Computed values

WSeTe (space group C2/m), (100) plane strained biaxially by -1%
functional: rVV10
lowest optical phonon at the zone centre (negative if imaginary): 96.09 cm⁻¹

ZnO (space group P3m1)
functional: PBEsol+D3
volume: 11.6 Å³ per atom
experiment: ZnO (P63mc): volume 11.90 Å³/atom (293 K, diffraction)

Ga3AlPAs3 (space group R3m), (11-20) plane strained biaxially by -1.2%
functional: PBEsol
volume: 21.7 Å³ per atom

Rh (space group P63/mmc)
functional: r2SCAN
remark: doubtful
density of states within about 0.2 eV of the Fermi level: 1.431 states/eV per atom